How well do first-principles methods describe příbramite (CuSbSe2) (Pnma)?

### Young's modulus
| source | value | notes |
|---|---|---|
| r2SCAN+rVV10 | 63 GPa | calculated |
| r2SCAN+D4 | 63 GPa | calculated |
| r²SCAN | 59 GPa | calculated |
| measured | 53 GPa | - |

### Lattice thermal conductivity at 300 K
| source | value | notes |
|---|---|---|
| r2SCAN+rVV10 | 1.7 W/(m K) | calculated |
| PET-OMAD-S (machine-learned potential) | 1.314 W/(m K) | calculated |
| measured | 2 W/(m K) | thermal conductivity, polycrystal, 295 K |
| measured | 1.49 W/(m K) | thermal conductivity, 300 K |

### Formation energy
| source | value | notes |
|---|---|---|
| r2SCAN+D4 | -0.245 eV/atom | calculated |
| PBE+D3(BJ) | -0.169 eV/atom | calculated |
| r2SCAN+rVV10 | -0.246 eV/atom | calculated |
| HSEsol | -0.292 eV/atom | calculated |
| PET-OMAD-S+D3(BJ) (machine-learned potential) | -0.154 eV/atom | calculated |
| optB86b-vdW | -0.132 eV/atom | calculated |
| PBEsol | -0.197 eV/atom | calculated |
| PET-OMAD-S (machine-learned potential) | -0.198 eV/atom | calculated |
| HSE06+D3 | -0.26 eV/atom | calculated |
| PBE | -0.207 eV/atom | calculated |
| r²SCAN | -0.251 eV/atom | calculated |
| measured | -98.5 kJ/mol, or -0.255 eV/atom | formation enthalpy, 298 K, EMF |